With Boltzmann equation in r²SCAN+rVV10, we obtain for Ag2GaTe3 (Cc) a mean ratio of phonon line width to phonon frequency at 300 K (DFT-BTE, r2SCAN) of 3.30 %. Calculations on Ti3GeO8 (C222) with r²SCANh yield a heat of formation of -3.0 eV atom⁻¹. With r²SCAN, we obtain for the (100) surface of G-phase Ti6Co7Al16 a surface energy of 2.2 J m⁻². With r²SCAN, we obtain for the (101) surface of La3SbO7 (Cmcm) an ionization energy of 5.9 eV. Calculations on Sr2Cu(BO3)2 (P21/c) with r²SCAN+U yield a maximum zone-center phonon frequency without the nonanalytic correction of 1321 cm⁻¹, a strength of the most intense infrared absorption line normalised to the summed strength of all lines of 30 %, an I_IR of the most intense line of 2179 km/mol per formula unit and a ΣI_IR/V (all modes) of 53.13 km/mol per Å³. With r²SCAN, we obtain for the (310) surface of Mn2Co4NiSiB2 (P4/mbm) a surface energy of 2.6 J m⁻². Calculations on AgFe2Mo3O12 (P-1) (gap: HSE06, wavelength: 589, thickness: 30) with an independent-particle absorption spectrum (r²SCAN+U, shifted to HSE06's gap) yield a computed absorption onset offset E_onset − E_g of 0.04 eV, a n(589 nm) of 2.21 and an optical anisotropy Δn (589 nm) of 0.169. With r²SCAN, we obtain for the (101) surface of ZrPd6Cu (P4/mmm) a surface energy of 1.8 J m⁻². Calculations on Fe3Si (I-42m) with r²SCAN yield a heat of formation of -0.1 eV atom⁻¹. When Fe3Si (Fm-3m) is measured, the formation enthalpy is -93.8 kJ/mol (298 K). With strained cells' stresses (r²SCAN+rVV10), we obtain for CdI2-type MgBr2 a longitudinal (P-wave) modulus fed into AMSET of 38 GPa. Calculations on HfZr2O (Pnna) with r²SCAN yield a crystal density of 8.79 g/cm³, an energy relative to competing phases of 21 meV per atom, a crystal binding energy relative to isolated atoms of 6.63 eV atom⁻¹ and a density of states at the Fermi level of 0.42 per eV per atom. With r²SCAN+rVV10, we obtain for the (22-1) surface of Cd3Te2S (Cc) a surface energy of 0.5 J m⁻². With Boltzmann equation in r²SCAN, we obtain for chalcopyrite CuInS2 (I-42d) (temperature: 300) an orientationally averaged κ_lat at 300 K from r2SCAN of 9.1 W m⁻¹ K⁻¹, a lattice contribution to the thermal conductivity along the least conducting axis at 300 K, calculated by solving the BTE with the r²SCAN functional of 8.86 W m⁻¹ K⁻¹, a κ_L,max/κ_L,min at 300 K (r2SCAN, BTE) of 1.08, a mode-averaged phonon linewidth normalized by frequency at 300 K with the r2SCAN meta-GGA of 1.8 % and an off-diagonal share of the lattice thermal conductivity at 300 K from r2SCAN Boltzmann transport of 1.49 %. In the lab, it shows a thermal conductivity of 0.037 W/(cm K) (chalcopyrite). With r²SCAN+DMFT at 600 K with a fixed double counting, we obtain for Mn7Ni9 (I4/mmm) a relative change in ρ at one-tenth of the assumed scattering rate of 4 %, a paramagnetic PF (DMFT, 600 K) of 1.3 μW/(cm K²) and an electronic thermal conductivity κ_e in the paramagnetic state at 600 K from DMFT of 12.5 W m⁻¹ K⁻¹. With PBEsol, we obtain for Hf2Pd2In (P4/mbm) a computed band gap E_g of 0.0 eV. Calculations on CaGa2GeN4 (I-42m) with HSE06 yield a computed direct gap E_g^dir of 2.95 eV, a computed band gap with SOC of 2.88 eV, a crystal density of 5.14 g/cm³ and an energy relative to competing phases of 120 meV per atom. Calculations on adelite CaMg(AsO4)(OH) (temperature: 300) with Boltzmann equation in the hybrid HSE06 yield a Tr(κ_ph)/3 at 300 K at the HSE06 level of 2.59 W m⁻¹ K⁻¹, a smallest eigenvalue of κ_lat (HSE06, phonon BTE, T = 300 K) of 2.29 W m⁻¹ K⁻¹, an anisotropy factor κ_lat(max)/κ_lat(min) at T = 300 K from the BTE with the HSE06 hybrid functional of 1.24, an average fractional linewidth Γ/ω at T = 300 K from the HSE06 phonon BTE of 2.78 % and a HSE06 BTE fraction of phonon thermal conductivity arising from intermode tunneling at 300 K of 20.69 %. With r²SCAN, we obtain for Hf5Zr2N2 (C2/m) a magnetic moment of 0.0 μB/atom. With r²SCAN, we obtain for the (311) surface of η-carbide-type Zr4Pd2O a surface energy of 1.8 J m⁻². With r²SCAN, we obtain for beta-Li3AsO4 a K_0 of 71 GPa. Calculations on Ba3Y4O9 (R32) with r²SCAN0 (remark: without LO-TO splitting) yield an ω_max(Γ) of 683 cm⁻¹. Calculations on BiRuTe (P21/c) with perturbation theory (r²SCAN) yield a high-frequency dielectric constant used as input to AMSET of 25.3. With r²SCAN+rVV10, we obtain for Ba2PrGaSe5 (Cmc21) a heat of formation of -1.9 eV atom⁻¹. Calculations on Y2Ti2O5S2 (I4/mmm) with HSE06 yield a computed band gap E_g of 2.0 eV. As measured, it has a band gap of 1.9 eV. With HSE06, we obtain for RbTiTaO5 (Pnma) a heat of formation of -2.9 eV atom⁻¹. Calculations on Ag2CdSnTe4 (I-42m) with HSE06+D3 yield a computed direct gap E_g^dir of 0.70 eV, a computed band gap with SOC of 0.46 eV, a crystal density of 6.18 g/cm³ and an energy relative to competing phases of 51 meV per atom. With r²SCAN, we obtain for the (001) surface of Th2Cu7Al3 (P2/m) a surface energy of 1.5 J m⁻². Calculations on Sr3SiO (Pnma) with r²SCAN+rVV10 yield a mean atomic volume of 25 Å³ per atom. In the lab, it shows a volume of 25.54 Å³/atom (diffraction). With r²SCAN+rVV10, we obtain for Ra5CrN5 (C2/m) a mean atomic volume of 26 Å³ per atom. Calculations on ScAsO3 (R3m) with r²SCAN, for one domain at 0 K yield an absolute value of the piezoelectric charge constant d_33 along the c axis of 1.8 pC/N. With r²SCAN+rVV10, we obtain for ReTe2 (P-1) a modulus of rigidity of 26 GPa and a Young modulus of 65 GPa. With r²SCAN, we obtain for Ca2Pt7InP3 (I-4m2) a mean atomic volume of 17 Å³ per atom.